Task: estimate the SOGGA result for PbAgTeF (space group P4/nmm).
Answer: computed E_gap 0.74 eV

Q: What does r²SCAN+D3(BJ) give for CsGeSbCl6 (space group P312) (on the lattice of CsGeSbBr6)?
A: The computed E_gap is 3.07 eV.

Task: estimate the CAM-B3LYP result for Pb2SeS (space group P4/mmm) (+1.5% shear strain between [001] and [110]).
Answer: computed E_gap 3.13 eV
In experiments on unstrained PbS0.5Se0.5 (alloy, Fm-3m), the band gap is 0.33 eV (300 K).

Q: What does HSE give for ZrPt4STe9 (space group Cm)?
A: The computed E_gap is 0.00 eV.

Q: What does TPSS give for Sr4Zr3TiO12 (space group P4/mmm) (at 2 GPa)?
A: The computed E_gap is 2.10 eV.

Q: What does HSE give for Ti2Nb2WRu3 (space group P4mm) (P4mm order with 17% unlike pairs)?
A: The computed E_gap is 0.00 eV.

Q: What does HSE give for hexaindium heptasulfide (space group P2_1/m) (uniaxial strain ∥ [010]: +0.8%)?
A: The computed E_gap is 0.82 eV.
When unstrained In6S7 (P21/m) is measured, the band gap is 0.64 eV (single crystal, electrical conductivity and Hall coefficient against temperature).

Q: What does HSE06+D3 give for C10H12N2O8S2 (space group P-1) ((001) in-plane biaxial strain of +2%)?
A: The computed E_gap is 5.14 eV.

Task: estimate the GGA-PBEsol result for AgAsF4 (space group Pmn2_1).
Answer: computed E_gap 2.12 eV

Q: What does GW (G0W0 from PBEsol) give for SnTiS4 (space group P-4m2)?
A: The computed E_gap is 1.45 eV.

Task: estimate the evGW0@r²SCAN result for Al3Ga5Te3Se5 (space group P3m1).
Answer: computed E_gap 1.50 eV

Q: What does LDA give for Ga3Co4Fe (space group P4/mmm)?
A: The computed E_gap is 0.00 eV.

Task: estimate the HSE12s result for kesterite CZSiS (space group I-4).
Answer: computed E_gap 3.29 eV
When Cu2ZnSiS4 (orthorhombic, wurtzite-derived, Pmn21) is measured, the band gap is 3.04 eV.

Q: What does HSEsol give for InGa5N6 (space group P2/m)?
A: The computed E_gap is 1.14 eV.

Task: estimate the BLYP result for Cu3CoTi4 (space group Pmm2).
Answer: computed E_gap 0.00 eV

Q: What does PBEsol+SOC give for NiIrBa2O6 (space group Fm-3m)?
A: The computed E_gap is 0.00 eV.

Task: estimate the HSE12 result for Zn2TlRbAs2 (space group P-3m1).
Answer: computed E_gap 1.14 eV

Q: What does HSEsol+SOC give for Ir8Ni (space group I4/mmm) (-1.5% uniaxial strain along [100])?
A: The computed E_gap is 0.00 eV.

Q: What does r²SCAN give for Ga10NiLa2 (space group I4/mmm)?
A: The computed E_gap is 0.00 eV.

Q: What does r²SCAN give for ordered Ta1.5Nb0.5O3 (space group P-1) (uniaxial strain ∥ [100]: -2.4%)?
A: The computed E_gap is 0.50 eV.

Task: estimate the r²SCAN result for trisilver phosphate (space group P-43n) ((001) in-plane biaxial strain of +2.25%, no out-of-plane cell relaxation).
Answer: computed E_gap 0.54 eV

Task: estimate the GGA-PBEsol result for Pb3Cd2S3Se2 (space group R-3m).
Answer: computed E_gap 0.63 eV

Task: estimate the r²SCAN result for RbAgC2 (space group P42/mmc).
Answer: computed E_gap 2.83 eV

Task: estimate the r²SCAN result for BiAu2Se (space group R-3m).
Answer: computed E_gap 0.00 eV

Q: What does HSE give for Mg4Ge3Se5Te2 (space group R3m)?
A: The computed E_gap is 1.02 eV.

Q: What does r²SCAN give for SnIn3Pd12 (space group P4/mmm) (in the unit cell of Ag12In3Sn)?
A: The computed E_gap is 0.00 eV.

Task: estimate the r²SCAN result for Cu2Gd (space group Imma) ((001) in-plane biaxial strain of -1.5%).
Answer: computed E_gap 0.00 eV

Q: What does HSE give for ScAl2Ga2N5 (space group Imm2)?
A: The computed E_gap is 3.88 eV.

Q: What does GW (G0W0 from r²SCAN) give for orthorhombic antiperovskite Ba3GeO ([001]–[100] shear strain: +3.6%)?
A: The computed E_gap is 0.61 eV.
When unstrained Ba3GeO (orthorhombic inverse perovskite, Pnma) is measured, the band gap is 0.58 eV (ceramic, 300 K, diffuse reflectance).

Q: What does HSE give for CoInS2 (space group R-3m) (in the unit cell of AuCoS2)?
A: The computed E_gap is 0.00 eV.

Q: What does optB88-vdW give for Zn4IrFe (space group C2/m)?
A: The computed E_gap is 0.00 eV.

Task: estimate the rVV10 result for C4H16Cl6N2Pt (space group Immm) (at 2 GPa).
Answer: computed E_gap 1.78 eV